{"formula": "ordered In0.75Ga0.25S (0001) surface", "sg": "R3m", "xc": "r2SCAN+rVV10", "γ_surf [J/m^2]": 0.13}
{"formula": "Ba3La2Te10", "sg": "I4/mmm", "xc": "r2SCAN, for the best-conducting or the mean polarisation", "lowest plasmon energy for the electric field along the most conductive direction or averaged over directions [eV]": 2.30}
{"formula": "BaRuO4", "sg": "P21/c", "xc": "r²SCAN", "remark": "without LO-TO splitting", "maximum zone-center phonon frequency (no LO-TO splitting) [1/cm]": 858}
{"formula": "Ga3Al4", "sg": "R-3m", "case": "spin-orbit: if heavy", "xc": "linear response in r2SCAN", "λep": 0.66}
{"formula": "Au5Si3", "sg": "C2", "xc": "r²SCAN", "formation energy [eV per atom]": 0.05}
{"formula": "HgCdZn2S4", "sg": "I-42m", "xc": "r²SCAN", "modulus of elasticity in shear [GPa]": 23, "E-modulus [GPa]": 63}
{"formula": "ordered WGe0.25Si1.75", "sg": "P4mm", "xc": "r²SCAN", "modulus of elasticity in shear [GPa]": 201, "E-modulus [GPa]": 467}
{"formula": "Ta3Mo5C4N4", "sg": "Pmm2", "xc": "r²SCAN", "ρ_calc [g cm⁻³]": 11.16, "decomposition energy (negative if stable) [meV per atom]": 20, "E_coh [eV per atom]": 7.01, "total density of states (TDOS) at EF [per eV per atom]": 0.14}
{"formula": "alpha-PbO2-type SnO2", "sg": "Pbcn", "xc": "HSE", "mean atomic volume [Å^3/atom]": 11.8, "lab value": "SnO2 (P42/mnm): volume 11.92 Å³/atom (diffraction)"}
{"formula": "Ge3As2P", "sg": "C2/m", "xc": "r2SCAN+rVV10", "r2SCAN-BTE κl ∥ a at 300 K [W/m-K]": 5.94, "b-axis κl at T = 300 K obtained by solving the BTE with the r²SCAN functional [W/m-K]": 33.82, "κph ∥ c (300 K, BTE, r2SCAN) [W/m-K]": 7.91, "Λ50 at 300 K (phonon BTE, r2SCAN) [nm]": 96.8, "isotopically pure average lattice thermal conductivity at 300 K (r2SCAN, BTE) [W/m-K]": 18.01, "four-phonon contribution to the total scattering rate of heat-carrying phonons at 300 K (BTE, r2SCAN) [%]": 6.4}
{"formula": "Mg2AgB2", "sg": "R-3m", "case": "spin-orbit: if heavy", "xc": "isotropic Eliashberg theory in r2SCAN", "superconducting Tc within the isotropic approximation to Eliashberg theory [K]": 1.9}
{"formula": "pyrite-type NiS2", "sg": "Pa-3", "case": "gap: own, wavelength: 193, period: 100, width: 30, height: 150", "xc": "r2SCAN, with independent particles", "film n at 193 nm": 2.49, "film k at 193 nm": 1.30}
{"formula": "hexagonal GeSb4Te7", "xc": "Meep, on r2SCAN+rVV10 with the gap of HSE06", "extinction ratio of the wire grid at 193 nm [dB]": 11.1, "optical transmission through the wire-grid polarizer (WGP) at 193 nm [%]": 23}
{"formula": "ZrSnSi2Se6", "sg": "P312", "xc": "r2SCAN+rVV10", "formation energy [eV per atom]": -0.76}
{"formula": "GdSiBO5", "sg": "P31", "xc": "r²SCAN", "ρ_calc [g cm⁻³]": 5.34, "decomposition energy (negative if stable) [meV per atom]": 1, "E_coh [eV per atom]": 6.84}
{"formula": "Li2Au2SnSb", "sg": "P-4m2", "xc": "GGA-PBEsol", "ρ_calc [g cm⁻³]": 8.64, "total density of states (TDOS) at EF [per eV per atom]": 0.39}